Hf5NbB4 (P4/m) / PBEsol / heat of formation -0.54 eV/atom
orthorhombic NiZnGeO$_4$ (#63) / optB88-vdW (remark: not the ground state; doubtful: it includes the strain energy of another functional's geometry) / heat of formation -1.48 eV/atom
tetragonal Ba$_2$SrMg intermetallic (#99) / BEEF-vdW (remark: doubtful: it includes the strain energy of another functional's geometry) / heat of formation -0.01 eV/atom
In4Se3S (P2/m), sheet, 1 layer / LDA (remark: doubtful: it includes the strain energy of another functional's geometry) / heat of formation -0.46 eV/atom
monoclinic yttrium gold germanide (Y$_3$Au$_2$Ge$_4$) (#12) / LDA (remark: doubtful: it includes the strain energy of another functional's geometry) / heat of formation -0.80 eV/atom
trigonal RbGaSbH (#156) / N12 (remark: doubtful: it includes the strain energy of another functional's geometry) / heat of formation -0.23 eV/atom
tetragonal lanthanum nickel bismuth arsenide (LaNi$_2$BiAs) (#129) / WC (remark: doubtful: it includes the strain energy of another functional's geometry) / heat of formation -0.67 eV/atom
Ta3Nb4Rh (P4/mmm) / PET-OMat-S (machine-learned potential) / heat of formation -0.10 eV/atom
hexagonal MgCu$_2$ intermetallic (#194) / HSE06 (remark: doubtful: it includes the strain energy of another functional's geometry) / heat of formation -0.12 eV/atom; vs lab value: MgCu2 (Fd-3m): formation enthalpy = -0.1316 eV/atom (calorimetry)
trigonal hafnium zirconium bismuth phosphide (Hf$_3$ZrBi$_2$P$_2$) (#156) / HSE06 / heat of formation -1.00 eV/atom
HgGa2Se2 (C2/m) / LDA (remark: doubtful: it includes the strain energy of another functional's geometry) / heat of formation -0.35 eV/atom
monoclinic SrSnSeS (#8) / HSE06 / heat of formation -1.34 eV/atom